DFT results

Compound	Symmetry	Case	Method	Remark	Result	experiment
Ag1 O6 P3	P2/m	-	DFT (r2SCAN)	-	formation energy -1.0 eV/atom	-
Ge6 Ta1 W2	C222	-	DFT (r2SCAN)	-	electron-phonon coupling constant λ 0.486; electrons' mean free path at 300 K 4.221 nm	-
As1 In2 Li1 Te2	I-4m2	-	LDA+SOC	without LO-TO splitting	highest zone-center phonon 355 cm-1	-
EuGe2-type CaSi2	P-3m1	-	PET-OMAD-S (machine-learned potential)	-	bulk modulus 57 GPa	-
beta-trisilicon tetranitride	-	-	PET-OMat-S (machine-learned potential)	-	volume 11 Å³/atom	volume 10.39 Å³/atom (150 K, diffraction)
Ga1 In1 S4 Sr1	P4/nbm	-	DFT (r2SCAN)	-	formation energy -1.3 eV/atom	-
manganous oxide	R3m	-	TM	-	largest spin moment on one atom 4.169 μB	MnO (Fm-3m): ordered moment 5 μB (for Mn, neutron diffraction)
Ag1 Al2 Au1 Se4	I-4	-	DFT-PBEsol	-	volume 24 Å³/atom	-
C2 Na2 Pd1	P-3m1	uniaxially strained by -2.4% along [0001]	hybrid DFT (HSE06)	-	calculated band gap 1.5 eV	unstrained C2 Na2 Pd1 (P-3m1): smallest direct gap 2.09 eV (powder, diffuse reflectance)
silicon(IV) oxide	Ibam	-	DFT (r2SCAN)	-	mean electronic relative permittivity 2.343; long-wavelength refractive index (mean over directions) 1.531	SiO2 (amorphous): electronic permittivity 2.15 (high-frequency dielectric constant); SiO2 (amorphous, fused quartz): refractive index 1.46 (visible)
Al3 As4 In3 Sb2	P3m1	at 2 gigapascals	DFT-PBEsol	-	lowest optical phonon at the zone centre (negative if imaginary) 27.78 cm⁻¹	-
K2MgSiS4	I-42m	-	AM05	-	lowest optical phonon at the zone centre (negative if imaginary) 74.02 cm⁻¹	-